compound, space group, case, theory, atomic volume [A^3/atom], experiment
Na3LiBrCl3, Imm2, -, SevenNet-l3i5+D3(BJ) (machine-learned potential), 27.4, -
MoCr2O9, Cmmm, -, PW91, 13.6, -
SnHfS4, Cmmm, -, r2SCAN, 22.8, -
Ga2In4P3As3, Cm, -, LDA, 24.4, -
CuPt-ordered In0.5Ga0.5Sb, -, -, PBEsol, 31.6, -
VZrO4, Pmc2_1, ferromagnetic, r2SCAN, 17.9, -
scandium pyrogermanate, Fd-3m, -, MACE-MPA-0 (machine-learned potential), 10.5, -
SnC3, P-4m2, "ε_[001] = -0.8%, uniaxial", PET-OMAD-S+D3(BJ) (machine-learned potential), 9.9, -
MnBaSb2, I4/mmm, +0.5% (001) biaxial strain, PET-OMat-S (machine-learned potential), 30.7, unstrained MnBaSb2 (I4/mmm): volume 31.22 Å³/atom (diffraction)
GaAl4P5, Cm, -1% biaxial strain in the (001) plane, PET-OMAD-S+D3(BJ) (machine-learned potential), 19.7, -
open-framework Si (Si24), Cmcm, -, LDA, 21.5, "Si (Fd-3m): volume 20.02 Å³/atom (298 K, diffraction)"
ScKO2, R-3m, -0.8% (0001) biaxial strain, PBE, 13.9, -
Cu3VTi2, P3m1, at 15 GPa, PET-MAD-S 1.6 (machine-learned potential), 12.4, -
Fe4CuCaO8, R3m, -, PBE, 11.0, -
ordered Si0.5Ge0.5, P-3m1, -, LDA, 20.6, -
ScAlO3, R3m, +2% uniaxial strain along [11-20], PET-MAD-S 1.6 (machine-learned potential), 10.4, unstrained ScAlO3 (Pnma): volume 9.30 Å³/atom (diffraction)